Measurements on CdGeP2 (I-42d) find a band gap of 1.8 eV. cadmium germanium phosphide chalcopyrite (structure relaxed at the r²SCAN level) was studied in r2SCAN with independent particles and r2SCAN's gap, where absorption reaches 1 per μm, where its calculated optical energy gap equals 1.49 eV.
SrHI₃O₉ (#14) (structure relaxed at the r²SCAN level) was studied in G0W0 and the Bethe-Salpeter equation, for the lowest exciton, which may be dark or indirect, where its calculated optical energy gap equals 4.52 eV.
Measurements on CdF2 (Fm-3m) find a band gap of 8.0 eV (cubic fluorite). fluorite CdF2 (Fm-3m) (on the r2SCAN structure) was studied in r2SCAN with spin-orbit coupling, by independent particles and with the shift to HSE06's gap, where absorption reaches 1 per μm (remark: by direct transitions alone, 0.77 eV above the indirect gap), where its calculated optical energy gap equals 5.98 eV.
In the lab, Ba2YInSe5 (Cmc21) shows a band gap of 2.31 eV (powder, diffuse reflectance). Within r2SCAN+rVV10 with independent particles and HSE06's gap, where absorption reaches 1 per μm, Ba₂YInSe₅ (#36) (structure relaxed with r2SCAN+rVV10) is found to have a calculated optical energy gap of 2.16 eV.